tetragonal platinum(II) sulfide, +1.5% shear strain between [001] and [100] | PBEsol on HSE06 bands with spin–orbit coupling | electron mobility (directional average, 300 K) 383.9 cm²/(V s)
Ta2MoSi2 [P4/mbm, No. 127] | GGA-PBEsol | density of states N(E) averaged over approximately EF ± 0.2 eV 0.574 states/eV per atom | G_VRH 129.0 GPa | E_Hill 326.2 GPa | elastic stiffness constant C11 404.6 GPa | elastic stiffness constant C12 149.9 GPa | elastic stiffness constant C13 167.2 GPa
magnesium titanate [Cmcm, No. 63] | rigid-ion Morse (force field) | volume per atom 10 Å³/atom; vs measured: MgTiO3 (R-3): volume 10.25 Å³/atom (diffraction)
ordered Ga0.5Al0.5N [Pmmn, No. 59] | r²SCAN (remark: without LO-TO splitting) | highest optical phonon frequency at Γ 707 cm-1
HfNb3O6 [R-3] | MACE-MPA-0 (machine-learned potential) | lowest q = 0 optical phonon frequency ν_opt (minus sign if imaginary) 91.29 cm-1
Ba2CaH6 [Fm-3m, No. 225] | GGA-PBEsol | lowest q = 0 optical phonon frequency ν_opt (minus sign if imaginary) -200.8 cm-1 | average high-frequency dielectric constant 5.054 | directionally averaged long-wavelength refractive index 2.248 | double refraction (ne − no) 0.000
Na2YAuI5Br [P1] | TM (remark: doubtful: it includes the strain energy of another functional's geometry) | formation energy from the elements -1.3 eV/atom
GaAl2BSb4 [Pmm2, No. 25] | PET-OMat-S (machine-learned potential) | G_VRH 32.04 GPa | E_Hill 80.13 GPa | polycrystalline Poisson's ratio ν (Hill average) 0.251 | theoretical Vickers hardness (Hv, empirical model) 4.837 GPa | longitudinal acoustic velocity (polycrystalline average) 4.486 km/s | transverse sound velocity vt of the polycrystalline aggregate 2.588 km/s
MoRu2 [I4/mmm, No. 139] | RPA@r2SCAN | formation energy from the elements 0.1 eV/atom
Cu2Al2S3Te [C2], +0.75% biaxial strain in the (100) plane | GGA-PBEsol | lowest q = 0 optical phonon frequency ν_opt (minus sign if imaginary) 69.38 cm-1
SnSi7 [Amm2] | r²SCAN | calculated lowest direct bandgap 0.516 eV
IrRh2Pt [I-4m2, No. 119] | LDA | formation energy from the elements 0.0 eV/atom
Zr2GeSi2 [C2/c, No. 15] | revTPSS (remark: doubtful: it includes the strain energy of another functional's geometry) | formation energy from the elements -0.7 eV/atom
V6CuNi [Pm-3, No. 200] | HSE | lowest q = 0 optical phonon frequency ν_opt (minus sign if imaginary) 106.7 cm-1
Cs2AgRhCl6 [P-3m1, No. 164] | optB88-vdW | bulk modulus K 15 GPa
MnAl2Pd9 [P-3m1] | MACE-MPA-0 (machine-learned potential) | elastic Debye temperature θD 316.0 K